| Compound | Space group | Method | Volume per atom [Å^3/atom] | experimental value |
|---|---|---|---|---|
| orthorhombic Ir8Ni | Immm, orthorhombic | DFT-PBEsol | 13.7 | - |
| Ir2Ag3PtNi2Al8 | Amm2 | DFT-r2SCAN | 14.1 | - |
| Zr3Co2Cu3 | P-62m | MACE-MPA-0 (machine-learned potential) | 16.0 | - |
| orthorhombic Zr3Ni4BiAsSb2 | I222, orthorhombic | DFT-PBEsol | 19.4 | - |
| monoclinic WCr5 | C2/m, monoclinic | PET-OMat-S (machine-learned potential) | 12.4 | - |
| orthorhombic BaMg2PtAu | Fmm2, orthorhombic | DFT-HSE06 | 24.2 | - |
| monoclinic CsTlTeSe2 | C2/m, monoclinic | MACE-MPA-0+D3(BJ) (machine-learned potential) | 36.6 | - |
| rhombohedral SrSnF6 | R-3m, rhombohedral | DFT-PBEsol | 13.7 | - |
| orthorhombic W7Ag | Cmmm, orthorhombic | PET-MAD-S 1.6 (machine-learned potential) | 16.1 | - |
| cubic MgRuNiAl | F-43m, cubic | SevenNet-l3i5 (machine-learned potential) | 13.6 | - |
| monoclinic CaSn2Ge2O9 | C2, monoclinic | MACE-MPA-0 (machine-learned potential) | 14.0 | - |
| rhombohedral AuCuSn2 | R-3, rhombohedral | PET-MAD-S 1.6 (machine-learned potential) | 20.9 | - |
| SrCaY4O8 | F-43m | MACE-MPA-0 (machine-learned potential) | 16.7 | - |
| orthorhombic Zr2TiPd3GeSi2 | Imm2, orthorhombic | SevenNet-l3i5 (machine-learned potential) | 18.6 | - |
| monoclinic Y2Au2Zn2Hg | C2/m, monoclinic | PET-MAD-S 1.6 (machine-learned potential) | 20.5 | - |
| face-centered cubic metallic silver | - | EAM (force field) | 17.1 | volume = 16.87 Å³/atom (diffraction) |